{"formula": "MnMg4S5", "sg": "No. 156", "xc": "SevenNet-l3i5 (machine-learned potential)", "volume [Å³/atom]": 22.8}
{"formula": "copper aluminum oxide (CuAlO2)", "sg": "No. 123", "xc": "LDA", "remark": "without LO-TO splitting", "highest zone-center phonon frequency [cm-1]": 850, "expt.": "CuAlO2 (delafossite, R-3m): highest zone-centre phonon = 767 cm⁻¹ (powder, Raman spectroscopy)"}